{"formula": "Mg(BF4)F(1 1 0)", "sg": "C2/c, No. 15", "xc": "r2SCAN+rVV10", "ionization potential [eV]": 10.82}
{"formula": "Zr8Sn15TcO47F(0 1 1)", "sg": "P1, No. 1", "xc": "r²SCAN", "surface energy [J/m2]": 1.18}
{"formula": "LaCu6Ti4Ru4O24", "sg": "Pmm2", "xc": "r²SCAN", "density [g/cc]": 6.15, "decomposition energy ΔEd (compound minus competing phases) [meV/atom]": 18, "cohesive energy Ec [eV/atom]": 5.45, "total DOS at the Fermi energy [per eV per atom]": 0.21}
{"formula": "Ta2ReCo(2 2 1)", "sg": "Fm-3m, No. 225", "xc": "r²SCAN", "surface energy [J/m2]": 3.13}
{"formula": "CaO2(1 0 -1)", "sg": "C2/c, No. 15", "xc": "r2SCAN+rVV10", "surface energy [J/m2]": 0.70}
{"formula": "Hf5Sn2B8", "sg": "P-6m2, No. 187", "xc": "r²SCAN", "average volume per atom [Å^3/atom]": 12.5}
{"formula": "β-BiTaO4", "xc": "HSE", "average volume per atom [Å^3/atom]": 13.7, "experiment": "BiTaO4 (Pnna): volume = 13.72 Å³/atom (diffraction)"}
{"formula": "BaSrGeSi3(0 0 1)", "sg": "Pnma, No. 62", "xc": "r²SCAN", "surface energy [J/m2]": 0.50}